Simulation summary

According to rMS-RPBEl, the point defect Te_Br (2-fold site) in Br3CdIn in #62 (1 out of 24) has a net magnetic moment of the simulation cell (spin only) of 1 μ_B and a largest local spin magnetic moment μ_spin of 0.296 μ_B. At the GGA-PBEsol level, CoY3 in #62 shows a lattice parameter a of 6.856 angstrom, a cell parameter along the b axis of 9.336 angstrom, a unit cell dimension c of 6.174 angstrom, a calculated density of 5.473 g/cc, a mean nearest-neighbour (NN) spacing of 2.670 angstrom and a minimum atomic pair distance r_min of 2.623 angstrom. In experiments on it, a = 7.024, b = 9.429, c = 6.358 Å (single crystal, 180 K, single-crystal neutron diffraction, on the paper's own axes). According to GGA-PBEsol, the (010) SiV5 surface in #65 (slab thickness = 18.3 Å) has a γ_surf of 3.16 J/m^2. According to N12, the point defect V_S^{0} in ordered Li2S0.5Se0.5 in #123 (48-site supercell, all Δμ = 0 relative to the elemental phases) has a formation enthalpy of 4.36 eV. At the r²SCAN level, Ni substituting for Cr in WCr2 in Fd-3m (1 in 16) shows a lattice parameter a of 6.753 angstrom, an average nearest-neighbor distance at the 6-coordinate dopant site of 2.433 angstrom and a change in cell volume per atom of -0.508 %. At the r2SCAN+D3(BJ)-ATM level, the point defect Hg_Ga (site 2 of 6) in a sheet of Ga6SeTe5 (1 out of 18) shows a substitutional energy of 1.37 eV. According to r²SCAN, As4HfPd4TiZr in #6 has a lattice parameter a of 6.506 angstrom, a cell parameter along the b axis of 3.871 angstrom and a unit cell dimension c of 7.667 angstrom. According to HSE, a neutral Si-on-Li antisite in Li4Ca3Si2N6 in C2/m (30-atom cell, from the pure elements) (remark: doubtful: it includes the strain energy of another functional's geometry) has a formation enthalpy of 4.17 eV. At the GGA-PBEsol level, La substituting for Ca in Ca2RuZn3 in R-3m (1 in 8) shows a lattice parameter a of 5.388 angstrom, a unit cell dimension c of 13.07 angstrom, an average nearest-neighbor distance at the 16-coordinate dopant site of 3.204 angstrom and a change in cell volume per atom of 0.616 %. At the DFT-LDA level, the point defect S_Se (site 3 of 3) in Cu3PSe4 in #31 (1 out of 16) (remark: doubtful) shows a calculated largest energy gap near the Fermi level of 0.226 eV. Experiment gives undoped Cu3PSe4 (Pmn21) a band gap of 1.35 eV (optical band gap). According to HSE, the (010) AsCa2GaGe surface in #11 (slab thickness = 4.1 Å) has an IP of 3.04 eV. According to PET-OMat-S (machine-learned potential), AlBIr3Y in #194 (remark: doubtful: the cell and its end members may not have kept one structure) has a ΔH_mix relative to YIr3B2 (P6/mmm) and YIr3Al2 (P6/mmm) of 184.7 meV/atom. According to r2SCAN+D3(BJ), NbSn2Se5S in Cm has a near-Fermi-level density of states (DOS, window half-width ≈ 0.4 eV) of 0.265 states/eV per atom and a ΔH_mix relative to NbSn2S6 (C2/m) and NbSn2Se6 (C2/m) of -4.305 meV/atom. At the LAK level, the (100) Cd2Pb2Se5Sn surface in #166 (slab thickness = 10.7 Å) shows an IP of 4.40 eV. According to HSE, the point defect V_N^{0} in ClN2Sr2 in #15 (30-atom supercell) has a near-Fermi-level density of states (DOS, window half-width ≈ 0.4 eV) of 0.152 states/eV per atom. According to r²SCAN, the (010) ordered Zr0.5Ti0.5Si0.5Ge0.5 surface in #6 (slab thickness = 5.5 Å) has a γ_surf of 1.66 J/m^2. According to GW (G0W0 from r2SCAN), the point defect Tl_Rb in F6InLiRb2 in #225 (1 out of 8) has a calculated largest energy gap near the Fermi level of 8.389 eV and a calculated HOMO-LUMO gap of 8.389 eV. According to r²SCAN, the point defect I_Yb^{0} in Bi2IO4Yb in #123 (32-atom supercell) (remark: doubtful) has a near-Fermi-level density of states (DOS, window half-width ≈ 0.4 eV) of 1.454 states/eV per atom. According to optPBE-vdW, the (110) surface of MnCo4Al5 in P4/mmm (6.0 Å film) has a net magnetic moment μ of 0.30 μB per atom. According to r²SCAN, the point defect As_Ge in FeGe2 in #140 (1 out of 16) has a near-Fermi-level density of states (DOS, window half-width ≈ 0.4 eV) of 0.413 states/eV per atom, a spin polarization near E_F of -6.20 %, a net magnetic moment of the simulation cell (spin only) of 13.93 μ_B and a largest local spin magnetic moment μ_spin of 2.103 μ_B. According to HISS, C4CoRuSc2 in #115 has a cell volume per atom of 10.6 Å^3/atom. According to DFT-LDA, a neutral Se interstitial in MgScSe2 in P-3m1 (36-atom cell, from the pure elements) (remark: doubtful: it includes the strain energy of another functional's geometry) has a formation enthalpy of 0.82 eV. According to AM05, O8SiSn6 in #119 has a calculated largest energy gap near the Fermi level of 1.496 eV and a calculated HOMO-LUMO gap of 1.496 eV. At the r²SCAN level, the point defect Au_Al^{0} in Al3AuHf3NiPd in #143 (27-atom supercell) shows a near-Fermi-level density of states (DOS, window half-width ≈ 0.4 eV) of 0.524 states/eV per atom. At the GGA-PBEsol level, the point defect Sn_Ge (site 1 of 3) in Ca2Ge4Ir3Ni in #21 (1 out of 12) shows a substitutional energy of 0.57 eV. At the r²SCAN level, the point defect Ag_Zn (9-fold site) in Pt2Sn2Zn3 in #194 (1 out of 18) shows a substitutional energy of 0.85 eV. According to r²SCAN, the point defect V_Mg^{0} in GeMgP2 in #115 (32-atom supercell) has a mean outward NN displacement Δr around the defect of -0.455 angstrom and a maximum host-atom displacement of 0.776 angstrom. At the GGA-PBEsol level, a two-dimensional crystal of Se2Te shows an IP of 5.30 eV. At the r2SCAN+D3(BJ) level, a two-dimensional crystal of ordered BiSbS1.5Se1.5 in #26 (1L nanosheet) shows a cleaving energy of 0.55 J/m^2. According to HSE, Ru4SbAs3S4 in P1 has a calculated electronic band gap of 1.73 eV. At the GGA-PBEsol level, the point defect Y_Sc in Au2ScZn in #225 (1 out of 8) shows a near-Fermi-level density of states (DOS, window half-width ≈ 0.4 eV) of 0.465 states/eV per atom. According to GGA-PBEsol, Y3Cu3PdGa4 in Imm2 has a formation energy from the elements of -0.57 eV atom⁻¹.